Calculated properties

Formula	Symmetry	Case	Method	Result	measured
Cs$_2$F$_6$P	Fm$\bar{3}$m, #225	-	DFT-PBEsol	volume 19.9 Å^3/atom	-
C22H8NiO6S12	P21/c	at 1.5 GPa	r2SCAN+D3(BJ)	volume 13.0 Å^3/atom	C22H8NiO6S12 (P21/c) at ambient pressure: volume = 14.38 Å³/atom (290 K, diffraction)
CsRbLi4As2	Pmm2	-	DFT-PBEsol	Debye temperature derived from elastic moduli 216.9 K	-
BaPd$_2$S$_4$	P2$_1$/m, #11	under biaxial strain of +0.8% in the (001) plane	PET-OMat-S (machine-learned potential)	volume 23.2 Å^3/atom	-
Al$_2$LaNi$_4$	I4/mmm, #139	-	DFT-PBEsol	average DOS within approximately ±0.2 eV of the Fermi level 0.613 states/eV per atom	-
CTe$_2$	P4$_2$/mnm, #136	-	rVV10	hole eff. mass (directional harmonic avg.) 0.431 mₑ	-
Ag$_2$CoCu$_2$	I4/mmm, #139	under biaxial strain of -1% in the (001) plane	DFT-r2SCAN	magnetization M 0.36 μ_B/atom	-
Ir$_2$PdPt	P4/mmm, #123	-	r2SCAN+rVV10	average DOS within approximately ±0.2 eV of the Fermi level 1.154 states/eV per atom; mean carrier speed at the Fermi energy 4.018 10⁵ m/s	-
NbW	Amm2, #38	-1.6% axial strain in the [001] direction	DFT-PBEsol	volume 16.4 Å^3/atom	-
O$_2$SiSnSr$_6$	P4/mmm, #123	-	DFT-PBEsol	formation energy from the elements -1.48 eV per atom	-
Pb3SnS4	Cmmm	on the lattice of Pb3SnSe4	DFT-HSE06	calculated E$_{gap}$ 0.79 eV	-
B20 MnSi	P213	+1.5% uniaxial strain along [001], other dimensions held	EV93	calculated E$_{gap}$ 0.00 eV	unstrained MnSi (P213): band gap = 0 eV (a metal, no gap)
Al$_4$Ce$_2$PdPt$_5$	Cmmm, #65	-	DFT-PBEsol	crystallographic density D$_x$ 11.63 g/cm^3; mean NN distance 2.652 Å; cell parameter a 5.520 Å; b 9.557 Å; lattice parameter c 7.956 Å; average nearest-neighbor distance at the 20-coordinate Ce site 3.395 Å	-
Y2TaP3O	Immm	-	DFT-HSE06	lowest q = 0 optical phonon frequency ν$_{opt}$ (minus sign if imaginary) -114.0 cm⁻¹	-
Ca$_2$LaNbO$_6$	C2/m, #12	-	SevenNet-0 (machine-learned potential)	incompressibility 121 GPa	-
MgZn3TeSe3	Cm	-	DFT-PBEsol	effective mass of electrons 0.11 mₑ	-